DFT results

crystal	space group	system	theory	remark	result	lab value
Hf-Ni-Sn compound Hf2Ni9Sn	P4/mmm	neutral nickel-on-tin antisite defect, 48-site supercell	PBEsol	-	mean radial shift ⟨Δr⟩ of the defect's first neighbours (negative if inward) -0.078 angstrom; maximum change in position of a host atom 0.081 angstrom	-
Ga4PBi2Sb	P-42m	-	HSE06	-	calculated band gap E_g 0.00 eV	-
manganese nickel sulfide Mn5NiS8	I-4m2	copper atom occupying a manganese lattice site (4-fold site), 1 of 10 replaced	MACE-MPA-0 (machine-learned potential)	-	substitution energy 0.01 eV	-
Ti3Co3Pt2Al2	C2/m	-	PBEsol	-	net magnetization 0.22 μB/atom	-
Hf4SnSe8Te2	P3m1	-	r2SCAN	-	density of states within about 0.4 eV of the Fermi energy 0.120 states/eV per atom	-
KPb2C2O6F	P63/mmc	sheet, 2-layer slab	HSE06+D3	-	calculated band gap E_g 4.44 eV	bulk KPb2C2O6F (P63/mmc): band gap = 3.9 eV (UV-vis absorption edge)
Ni4SnGeS8	F-43m	-	PBEsol+DMFT	-	calculated band gap E_g 0.00 eV	-
iridium bismuth phosphide IrBiP	P21/c	-	PBEsol	-	average volume per atom 19.6 Å³ per atom	-
K2CdGeS4	I-42m	-	HSE06	-	formation enthalpy -0.93 eV atom⁻¹	-
Ga6PAs5	C2	-	LDA	-	reciprocal of the direction-averaged inverse hole effective mass 0.063 m_0	-
Zr-Pd-In compound ZrPd2In	P4/mmm	(110)-oriented surface, film 7.2 angstroms in thickness	PBEsol	-	density of states within about 0.2 eV of the Fermi energy 0.759 states/eV per atom	-
ScV4Ru5	P4/mmm	-	MACE-MPA-0 (machine-learned potential)	-	isotropic shear modulus μ (Hill approximation) 39.76 GPa; E_VRH 107.8 GPa; elastic tensor component C11 283.3 GPa; elastic tensor component C12 161.4 GPa; elastic tensor component C13 155.3 GPa; elastic tensor component C33 117.6 GPa	-
L12 TiIr3	Pm-3m	W substituting for Ir, 8.33% W	PBEsol	-	density of states within about 0.4 eV of the Fermi energy 0.683 states/eV per atom	-
strontium rhodium arsenide SrRhAs	P63/mmc	neutral arsenic monovacancy, 24-site supercell	LDA	-	density of states within about 0.4 eV of the Fermi energy 0.713 states/eV per atom	-
CuSn2	Pnma	(001) surface, 17.6 Å film	LDA	-	surface formation energy 0.54 J m⁻²	-
strontium platinum silver antimonide Sr2Pt3AgSb4	C222	-	OFR2	-	density of states within about 0.4 eV of the Fermi energy 0.376 states/eV per atom	-
Zn3In2Ge3N8	Cmm2	neutral indium monovacancy (site 1 of 2), 32-site supercell	PBEsol	doubtful: the cell, or its vacuum, may be too small for this result	density of states within about 0.4 eV of the Fermi energy 0.160 states/eV per atom	-
indium gallium phosphide InGaP2	Pmc21	(110)-oriented surface, film 10.3 angstroms in thickness	BLYP+D3(BJ)	doubtful: it includes the strain energy of another functional's geometry	surface formation energy 0.92 J m⁻²	-
SrIr2Zn	R-3m	Fe substituting for Ir, 1 in 16	HSEsol	-	density of states within about 0.4 eV of the Fermi energy 0.378 states/eV per atom; spin polarization P close to the Fermi level 4.87 %; net μ_spin per cell 1.539 Bohr magnetons; largest on-site spin moment 3.074 Bohr magnetons	-
barium copper phosphide BaCu2P2	P4/nmm	(100)-oriented surface, film 8.5 angstroms in thickness	HSE06	-	calculated band gap E_g 0.00 eV	-
Rb2Si2Se5	C2/c	(010) surface, 8.0 Å film	r2SCAN	doubtful: it includes the strain energy of another functional's geometry	surface formation energy 0.11 J m⁻²	-
hafnium tin germanide Hf6Sn2Ge	P-62m	(10-10)-oriented surface, film 19.6 angstroms in thickness	r2SCAN	-	average nearest-neighbor distance 2.820 angstrom; distance between the top and bottom atomic planes of the slab 17.86 angstrom; smallest interatomic separation 2.677 angstrom	-
Ag-Cu-Sn compound AgCu4Sn	F-43m	antimony atom occupying a tin lattice site, 1 of 4 replaced	r2SCAN	-	substitution energy 0.16 eV	-
palladium silver selenide Pd3AgSe6	R3	bromine atom occupying a selenium lattice site (site 1 of 2), 1 of 24 replaced	PET-OMAD-S (machine-learned potential)	-	substitution energy -0.20 eV	-
W-Mo compound W2Mo9	C2/m	(100)-oriented surface, film 9.6 angstroms in thickness	PBEsol	-	surface formation energy 3.45 J m⁻²	-
Mg3Cd3S5Te	Cm	phosphorus atom occupying a sulfur lattice site (site 3 of 5), 1 of 15 replaced	M06-SX	-	largest on-site spin moment 0.289 Bohr magnetons	-
Mn-Fe-Pd-Ni compound MnFe4PdNi4	P4mm	-	PBEsol	-	density of states within about 0.4 eV of the Fermi energy 0.941 states/eV per atom; spin polarization P close to the Fermi level -24.00 %; largest on-site spin moment 3.055 Bohr magnetons	-
palladium boride Pd2B	Pnnm	nickel atom occupying a palladium lattice site, x_Ni = 6.25%	r2SCAN	-	density of states within about 0.4 eV of the Fermi energy 0.261 states/eV per atom	-
magnesium cadmium mercury telluride MgCd3Hg2Te6	C2	-	r2SCAN	-	a-axis lattice constant 6.537 angstrom; unit cell dimension b 19.66 angstrom; unit cell dimension c 6.550 angstrom	-
Pt-Ag-Cu-Al compound PtAgCuAl9	P4mm	zinc atom occupying an aluminum lattice site (site 9 of 9), 1 of 36 replaced	r²SCAN+rVV10	-	density of states within about 0.4 eV of the Fermi energy 0.280 states/eV per atom	-
Sr5Ge2Sb	Fmmm	-	r2SCAN	-	a-axis lattice constant 11.78 angstrom; unit cell dimension b 11.78 angstrom; unit cell dimension c 15.56 angstrom	-
Ta-Mn-Co compound TaMnCo2	Fm-3m	(110)-oriented surface, film 4.2 angstroms in thickness	vdW-DF-C09	doubtful: the result may owe much to the strain of another method's geometry	WF 4.30 eV	-